- Ag₃POTe₃ (space group Cm, No. 8): PBEsol atomic volume 26.0 Å³ per atom
- PbHfN₂O₈ (space group P-3, No. 147): PBEsol (remark: doubtful) harmonic average of the effective mass of holes over crystal directions 2.024 m₀
- K2NiF4-type Rb2ZnF4 (space group I4/mmm): evGW0@r2SCAN calculated direct gap Eg,dir 9.810 eV
- InSbTe2 (space group C2/m): PET-MAD-S 1.6 (machine-learned potential) (remark: without LO-TO splitting) ω_max(Γ) 169 cm^-1
- FeBi2O6 (space group Pnnm), at 5 GPa: r2SCAN unit-cell edge length a 5.332 angstrom, b 5.449 angstrom, unit-cell edge length c 8.437 angstrom, theoretical density 7.719 g/cm³, nearest-neighbor distance averaged over all atoms 1.929 angstrom, minimum first-shell coordination distance d_min of Bi 2.185 angstrom
- Hg₃ZnSe₃Te (space group Pmm2, No. 25): PBEsol calculated energy band gap 0.00 eV
- Au₅SbS₄ (space group P-1, No. 2): PET-MAD-S 1.6 (machine-learned potential) Hill-averaged shear modulus GH 14.34 GPa, E_Hill 38.29 GPa, ν (Hill average) 0.336, longitudinal sound speed in the polycrystalline material 2.511 km/s, vt (polycrystal) 1.249 km/s, elastic-constant Debye temperature TD 148.2 K
- HfZrB (space group P2₁/m, No. 11), P21/m configuration, 54% heteroatomic pairs: vdW-DF3-opt1 (remark: doubtful: it includes the strain energy of another functional's geometry) total energy with respect to the P2/m-ordered phase 2.173 meV atom⁻¹
- MgCo₂Sn (space group P4/mmm, No. 123): MACE-MPA-0 (machine-learned potential) (remark: without LO-TO splitting) ω_max(Γ) 289 cm^-1
- Fr₃RbNa₂BiAs (space group P3m1, No. 156): HSE06 calculated energy band gap 0.21 eV
- CuGaSnSe₄ (space group I-4, No. 82), ε_biax = -1% in the (001) plane: r2SCAN atomic volume 24.9 Å³ per atom
- Sr3Cu2Zn2As4 (space group P-3m1): PBEsol atomic volume 21.8 Å³ per atom
- Sn₂SiGe₂ (space group R3m, No. 160): r2SCAN atomic volume 27.0 Å³ per atom
- HfTa₄W₅ (space group P4/mmm, No. 123), [100], [001] shear strain component = +2.4%: PBEsol electronic DOS in a window of about ±0.2 eV centered on the Fermi energy 0.866 states/eV per atom, strain energy 2.813 meV atom⁻¹, shear stress τ 2.076 GPa
- BaSr₂MgAs₂O (space group I4mm, No. 107), in the BaSr₂MgSb₂O lattice: PBEsol (remark: doubtful) harmonic average of the effective mass of holes over crystal directions 0.388 m₀
- Pb3Hg5S8 (space group P3m1): PET-OMAD-S (machine-learned potential) ΔHf -0.23 eV/atom
- PtAuAg₂ (space group R-3m, No. 166), ε_[0001] = +1.2%, uniaxial: r2SCAN atomic volume 16.8 Å³ per atom
- Fe₄CoMn₄ (space group I4/mmm, No. 139): SevenNet-l3i5 (machine-learned potential) atomic volume 10.9 Å³ per atom
- C₆H₆N₂O₂ (space group Pna2₁, No. 33): HSE06+D3 lowest zone-centre optic mode frequency (negative when imaginary) 36.04 cm^-1
- Li₂CaPbCl₆ (space group R3, No. 146), ε_[0001] = +3%, uniaxial: HSE06 atomic volume 25.1 Å³ per atom
- MgIr2Pb2 (space group Pmmn): PBEsol elastic-constant Debye temperature TD 216.0 K
- In₂ZrCl₆ (space group P-31m, No. 162), 1.5 GPa: rev-vdW-DF2 atomic volume 28.9 Å³ per atom
- Au₈Zn₂Al (space group C2/m, No. 12): PBEsol theoretical density 16.12 g/cm³, nearest-neighbor distance averaged over all atoms 2.701 angstrom, unit-cell edge length a 14.28 angstrom, b 4.080 angstrom, unit-cell edge length c 6.457 angstrom, lattice angle β of the conventional cell 108.3 °
- CrNiF₆ (space group R-3, No. 148), ε_biax = -3% in the (0001) plane: LDA+U max. atomic spin moment ms 1.921 Bohr magnetons
- Y₄Sb₃Te (space group Pmm2, No. 25): r2SCAN electronic DOS in a window of about ±0.2 eV centered on the Fermi energy 0.343 states/eV per atom
- MgAl₂GeO₆ (space group R3, No. 146), in the MgAl₂SnO₆ lattice: HSE06 calculated energy band gap 5.68 eV
- Ag₂ZnSiSe₂Te₂ (space group C2, No. 5), in the Ag₂CdSiSe₂Te₂ lattice: HSE06 calculated direct gap Eg,dir 1.023 eV
- TiOF (space group P41212): PBEsol net magnetization 0.32 μ_B/atom
- wurtzite indium arsenide, +3% strain along the [0001] axis, no transverse cell relaxation: PBEsol calculated energy band gap 0.00 eV [experiment: InAs (wurtzite, P63mc): band gap 0.44 eV (nanostructure, 300 K, polarized photocurrent spectroscopy)]
- Cu₄PbSiS₄Se₂ (space group Cm, No. 8): PET-MAD-S 1.6 (machine-learned potential) compression modulus 64 GPa
- NbPt2Al3 (space group P4/mmm): rMS-RPBEl electronic DOS in a window of about ±0.2 eV centered on the Fermi energy 0.420 states/eV per atom
- Cu₇Sn₃ (space group C2/m, No. 12), ε_[001] = +1.5%, uniaxial: PBEsol atomic volume 14.6 Å³ per atom